Benchmark for Li12Al3Si4 (I-43d)

Volume
- experiment: 15.76 Å³/atom (diffraction)
- calculated, PBEsol: 14.91 Å³/atom
- calculated, r²SCAN: 15.19 Å³/atom